Calculated properties

orthorhombic niobia (Cmmm, orthorhombic) by HSE03 => calculated energy band gap 2.64 eV; vs experimental value: Nb2O5 (phase not stated): band gap = 3.4 eV (n-type)
orthorhombic Ir3CuAl12 (Pmm2, orthorhombic), 2.5 GPa by r2SCAN => calculated energy band gap 0.00 eV
α-gallia, uniaxial strain ε = +0.75% along [1-100] by HSE06@PBE => calculated energy band gap 4.35 eV; vs experimental value: unstrained Ga2O3 (α, corundum, R-3c): band gap = 5.1 eV
Bi2TeSe (P3m1) by r²SCAN0 (remark: doubtful: the step to a band edge, which was taken from another method's bands, may not hold here) => calculated energy band gap 0.78 eV
La2ScAlO6 (P4/mmm) by mBJ => calculated energy band gap 3.32 eV
monoclinic Ge4N4OS (Cm, monoclinic), uniaxial strain ε = +1% along [010] by HSE06@PBE => calculated energy band gap 4.11 eV
cubic gallium(III) nitride, uniaxial strain ε = +1.5% along [111] by PBE0@PBE => calculated energy band gap 3.53 eV; vs experimental value: unstrained GaN (zincblende, F-43m): band gap = 3.3 eV (0 K, direct)
trigonal AgGaSSe (P3m1, trigonal) by optB88-vdW => calculated energy band gap 0.00 eV; vs experimental value: AgGaSSe (alloy, I-42d): band gap = 2.33 eV (nanostructure, UV-vis absorption edge extrapolation)
monoclinic CrFe4 (C2/m, monoclinic), uniaxial strain ε = +3.6% along [001] by PBEsol (remark: doubtful) => calculated energy band gap 0.00 eV
hexagonal RhCu (P-6m2, hexagonal), -1% equibiaxial strain in (0001) by SCAN => calculated energy band gap 0.00 eV
rhombohedral silver indium diselenide (R3m, rhombohedral) by LDA => calculated energy band gap 0.00 eV; vs experimental value: AgInSe2 (chalcopyrite, I-42d): band gap = 1.24 eV (direct)
cubic chromium mononitride (Fm-3m, cubic), in the unit cell of NbN by LDA => calculated energy band gap 0.00 eV
orthorhombic RbYCdN2 (P222, orthorhombic) by LDA => calculated energy band gap 0.28 eV
vanadium tribromide, atomically thin sheet, ε_biax = +1% in plane by LAK => calculated energy band gap 0.55 eV
inverse perovskite Ca3SnO by optB86b-vdW => calculated energy band gap 0.00 eV
trigonal stannic oxide (P3121, trigonal), 5 GPa by PBEsol0 => calculated energy band gap 3.58 eV; vs experimental value: SnO2 (P42/mnm) at ambient pressure: band gap = 3.6 eV (0 K)
Pb3SSe2 (C2/m), +3.6% biaxial strain in the (001) plane, other dimensions held by HSEsol => calculated energy band gap 0.79 eV
tetragonal BaSr2Hf3O9 (P4/mmm, tetragonal) by PBE => calculated energy band gap 3.77 eV
tetragonal CsKCdSe2 (P-4m2, tetragonal) by PBEsol => calculated energy band gap 0.86 eV
monoclinic MgZn2S3 (Cc, monoclinic) by HSEsol => calculated energy band gap 3.79 eV
HfSiGe2 (R3m) by PBEsol => calculated energy band gap 0.00 eV
tetragonal TaNbO5 (I4mm, tetragonal) by B3LYP => calculated energy band gap 3.04 eV
hexagonal manganese diboride (P6/mmm, hexagonal), 5 GPa by PBEsol => calculated energy band gap 0.00 eV; vs experimental value: MnB2 (P6/mmm) at ambient pressure: band gap = 0 eV (a metal, no gap)
tetragonal Sr2CaTi2O7 (I4mm, tetragonal) by r2SCAN => calculated energy band gap 2.26 eV